Computed values

Pb3(B3O7)(NO3) (Pnma)
functional: vdW-DF-cx
heat of formation: -1.7 eV/atom

rock-salt barium monosulfide (Fm-3m), on the r2SCAN+rVV10 structure
functional: r2SCAN with spin-orbit coupling, by independent particles and with the shift to HSE06's gap, at long wavelengths
refractive index: 2.09
optical anisotropy Δn: 0.000
lab value: refractive index = 2.155 (at 589 nm, 298 K)

akimotoite (magnesium metasilicate) (R-3)
functional: LAK
bulk elastic modulus: 214 GPa
lab value: bulk modulus = 212 GPa (ilmenite, Brillouin scattering)

aluminum triiodide (P2_1/c)
functional: rev-vdW-DF2
computed minimum direct energy gap: 2.91 eV

perovskite potassium trifluoronickelate
functional: r2SCAN0
remark: in its own antiferromagnetic order
magnetic moment per atom: 0.0 μ_B/atom

hexagonal cadmium(II) sulfide
functional: r2SCAN-L
cell volume per atom: 26 A^3/atom
lab value: volume = 25.12 Å³/atom (diffraction)

zinc-blende copper monochloride
functional: DFT-PBE
static dielectric constant ε_0: 9
lab value: static permittivity = 10 (cubic, -43m, unclamped)

praseodymium orthoaluminate (R-3c)
functional: PBE0
ε_inf: 4.09

monoclinic copper difluoride
functional: DFT-PBE
local spin moment on Cu: 0.63 μ_B
lab value: ordered moment = 0.75 μB (monoclinic distorted rutile, for Cu, neutron powder diffraction)

L12 scandium trialuminide
functional: DFT-PBE
cell volume per atom: 17 A^3/atom

trirhenium nonachloride (R-3m)
functional: DFT-r2SCAN
binding energy per atom relative to free atoms: 3.74 eV/atom
lab value: cohesive energy = 3.65 eV per atom (heats of formation)

chalcopyrite cadmium germanium diarsenide
functional: vdW-DF3-opt2
bulk elastic modulus: 56 GPa
lab value: bulk modulus = 69.7 GPa

BeAlSiO4(OH) (P2_1/c)
functional: revTPSS
isotropic shear modulus: 93.3 GPa
Young's modulus (isotropic average): 231 GPa
isotropic Poisson ratio ν: 0.237
elastic stiffness constant C11: 276 GPa
elastic stiffness constant C12: 81.2 GPa
elastic stiffness constant C13: 97.3 GPa

columbite manganese(II) niobate
functional: r2SCAN+rVV10
heat of formation: -2.8 eV/atom

rock-salt tin monotelluride (Fm-3m)
functional: PBE+D3
cell volume per atom: 31 A^3/atom
lab value: volume = 31.45 Å³/atom (diffraction)

orthorhombic YF3 (Pnma)
functional: BEEF-vdW
heat of formation: -4.3 eV/atom
lab value: formation enthalpy = -1718.8 kJ/mol (298 K)

hexagonal lanthanum oxysulphide
functional: DFT (LDA)
unit-cell edge length a: 3.987 Å
c-axis lattice parameter: 6.823 Å
lab value: a = 4.051, c = 6.943 Å (hexagonal)

Na2Ti2Sb2O (I4/mmm)
functional: rev-vdW-DF2
cell volume per atom: 20 A^3/atom
lab value: volume = 20.40 Å³/atom (diffraction)

half-Heusler LuPtBi (F-43m)
functional: DFT-r2SCAN
cell volume per atom: 24 A^3/atom

perovskite gadolinium manganite
functional: revPBE+D3
heat of formation: -2.6 eV/atom

La3LuSe6 (Pnnm)
functional: revPBE
heat of formation: -1.9 eV/atom

millerite (NiS) (R3m)
functional: B3LYP
heat of formation: -0.5 eV/atom
lab value: formation enthalpy = -82 kJ/mol (millerite, 298.15 K)

A15 Ti3Ir (Pm-3n)
functional: r2SCAN0
cell volume per atom: 15 A^3/atom
lab value: volume = 15.71 Å³/atom (diffraction)

manganese tetraboride (P2_1/c)
functional: vdW-DF3-opt2
local spin moment on Mn: 0.00 μ_B

half-Heusler TiNiSb
functional: rev-vdW-DF2
heat of formation: -0.5 eV/atom

rock-salt palladium monohydride
functional: AM05
cell volume per atom: 8 A^3/atom
lab value: volume = 8.12 Å³/atom (diffraction)

magnesium monoxide
functional: DFT-HSE06
ε_inf: 2.97
lab value: electronic permittivity = 2.95 (square of refractive index)

K2Mg(CO3)2 (R-3m)
functional: vdW-DF-cx
unit-cell edge length a: 5.180 Å
c-axis lattice parameter: 17.103 Å
lab value: a = 5.154, c = 17.288 Å (single crystal, synchrotron single-crystal XRD)

C15 LuFe2 (Fd-3m)
functional: AM05
unit-cell edge length a: 7.000 Å
lab value: a = 7.218 Å (MgCu2 type)

rhodium monogermanide (Pnma)
functional: DFT-r2SCAN
cell volume per atom: 15 A^3/atom
lab value: volume = 15.01 Å³/atom (diffraction)

Sr5Nb4O15 (P-3c1)
functional: r2SCAN+D4
cell volume per atom: 13 A^3/atom
lab value: volume = 13.30 Å³/atom (293 K, diffraction)

magnetite (ferrosoferric oxide)
functional: DFT-HSE06
heat of formation: -1.7 eV/atom
lab value: formation enthalpy = -1118 kJ/mol (cubic)